With rev-vdW-DF2, we obtain for HfSe2Te2Zr (#164) (-0.5% biaxial strain in the (0001) plane) an electronic DOS in a window of about ±0.4 eV centered on the Fermi energy of 0.280 states/eV per atom, an energy difference ΔE with respect to the unstrained lattice of 0.511 meV per atom and an average in-plane stress (tensile positive) of -0.543 GPa.

Calculations on Mn7Sn (#139) with MACE-MPA-0 (machine-learned potential) (remark: not the ground state) yield a lowest optical-branch frequency at the BZ center (negative for an imaginary mode) of 71.55 cm-1.

Calculations on As5Hf2PY4 (#8) (+2.4% uniaxial strain along [010]) with MACE-MPA-0 (machine-learned potential) yield a V/N of 22.7 Å³ per atom.

With PET-OMat-S (machine-learned potential), we obtain for Fe3N4Ni (#215) an aggregate compressional wave velocity VP of 7.319 km s⁻¹, a transverse wave speed cT in a polycrystalline solid of 2.876 km s⁻¹ and a θD^el of 456.7 K.

With PBEsol+SOC, we obtain for FeMn (Pm-3m) (remark: doubtful: it includes the strain energy of another functional's geometry) an energy relative to the Pmma phase of 231.2 meV per atom.

Calculations on AlNi4Ru3 (#47) (+0.75% biaxial strain in the (001) plane) with r²SCAN yield a maximum first-shell bond length around aluminum of 2.592 Å and a lattice strain Δd/d0 of the (001) planes of -0.912 %.

Calculations on FeB-type MnB (Pnma) with GGA-PBEsol yield a magnetization M of 0.87 Bohr magnetons per atom. As measured, it has a saturation moment per atom of 0.96 μB.

Calculations on Cd3ZnTe4 (P-43m) with MS-PBEl yield a me* of 0.08 m_0.

Calculations on Br6In2W (#225) with GGA-PBEsol yield an electronic DOS in a window of about ±0.2 eV centered on the Fermi energy of 0.954 states/eV per atom.

Calculations on MgSe4V2 (#227) with r²SCAN yield a computed band-gap energy of 0.00 eV.

With r²SCAN, we obtain for Nb3Au2 (I4/mmm) (-1.5% uniaxial strain along [001]) a V/N of 17.6 Å³ per atom. In experiments on unstrained Nb3Au2 (I4/mmm), the volume is 17.34 Å³/atom (diffraction).

With r2SCAN+D3(BJ), we obtain for SnGeSeTe3 (Cmc21) an electronic DOS in a window of about ±0.4 eV centered on the Fermi energy of 0.273 states/eV per atom.

With SOGGA, we obtain for CCo3Ga (#221) an aggregate compressional wave velocity VP of 7.028 km s⁻¹, a transverse wave speed cT in a polycrystalline solid of 3.758 km s⁻¹ and a θD^el of 581.2 K.

Calculations on ReS2Se2W (#187) with r2SCAN+rVV10 yield an E_form of -0.50 eV atom⁻¹.

Calculations on Ti2W5 (#12) with MACE-MPA-0 (machine-learned potential) (remark: without LO-TO splitting) yield a highest phonon wavenumber at q = 0 (without LO–TO splitting) of 281 cm-1.

Calculations on Al2Mo2TaW3 (#5) with PET-OMat-S (machine-learned potential) (remark: without LO-TO splitting) yield a highest phonon wavenumber at q = 0 (without LO–TO splitting) of 345 cm-1.

With GFN1-xTB (tight binding), we obtain for C2N3Ti8 (#12) (at 12 GPa) a V/N of 10.9 Å³ per atom.

Calculations on F3H (#11) with DFT-LDA (remark: doubtful: it relaxed to a cell whose proportions differ from the given one's by over 8%) yield a V/N of 9.2 Å³ per atom.

Calculations on TaO2 (Fmm2) with DFT-LDA yield an electronic DOS in a window of about ±0.2 eV centered on the Fermi energy of 0.585 states/eV per atom and a mean Fermi speed of 2.350 10⁵ m/s.

With PET-OMat-S (machine-learned potential), we obtain for Sr5CaLi4 (P4/mmm) a lowest optical-branch frequency at the BZ center (negative for an imaginary mode) of 28.58 cm-1.

With GGA-PBEsol, we obtain for AlCoRu (#156) an electronic DOS in a window of about ±0.2 eV centered on the Fermi energy of 0.976 states/eV per atom, a spin polarisation of the electronic states near the Fermi level of -31.42 %, an arithmetic mean of the Voigt and Reuss shear moduli of 100.2 GPa, a Hill Young's modulus EH of 256.3 GPa, an elastic constant C11 of 341.1 GPa and an elastic constant C12 of 137.6 GPa.

With r²SCAN, we obtain for CaO6SrTi2 (#121) (on the lattice of SrCaHf2O6) (remark: doubtful) a harmonic average of the effective mass of holes over crystal directions of 1.770 m_0.

With HSE, we obtain for Hf3Al5 (Pmmm) (remark: doubtful: it includes the strain energy of another functional's geometry) an E_form of -0.45 eV atom⁻¹.

Calculations on Al7As3NP3 (#160) (on the lattice of Ga7NP3As3) with HSE yield a computed minimum direct band gap of 0.878 eV.

Calculations on LaGdO3 (P2/c) with GGA-PBEsol yield a density of 7.682 g/cm³, a mean nearest-neighbour (NN) spacing of 2.313 Å, a lattice constant a of 5.923 Å, a unit-cell edge length b of 7.594 Å, a c-axis lattice parameter of 6.616 Å and a lattice parameter β (conventional cell) of 90.53 degrees.

Calculations on AgSnSr2 (#11) with WC yield a V/N of 32.1 Å³ per atom.

Calculations on AlC3Cr2Ta2 (#194) (-1% biaxial strain in the (0001) plane) with GGA-PBEsol yield an electronic DOS in a window of about ±0.4 eV centered on the Fermi energy of 0.518 states/eV per atom, a spin polarisation of the electronic states near the Fermi level of 4.56 %, a largest local spin magnetic moment μ_spin of 0.560 Bohr magnetons, an energy difference ΔE with respect to the unstrained lattice of 3.299 meV per atom and an average in-plane stress (tensile positive) of -5.076 GPa.

Calculations on FeCoSn4 (I422) with GGA-PBEsol yield a lattice constant a of 6.316 Å, a c-axis lattice parameter of 5.375 Å, a density of 9.133 g/cm³ and a mean nearest-neighbour (NN) spacing of 2.704 Å.

With r²SCAN, we obtain for Cd2PtSn (#36) (on the lattice of Mg2PtSn) an electronic DOS in a window of about ±0.2 eV centered on the Fermi energy of 0.345 states/eV per atom.

Calculations on ordered Sn0.6Si0.4 (#166) (at 1 GPa) with optPBE-vdW yield a V/N of 29.3 Å³ per atom.

With LAK, we obtain for ordered Ge0.9Sn0.1 (#82) (remark: doubtful: it includes the strain energy of another functional's geometry) an E_form of 0.04 eV atom⁻¹.

With HSE, we obtain for Cd3PbSe4 (Pm-3m) an E_form of -0.56 eV atom⁻¹.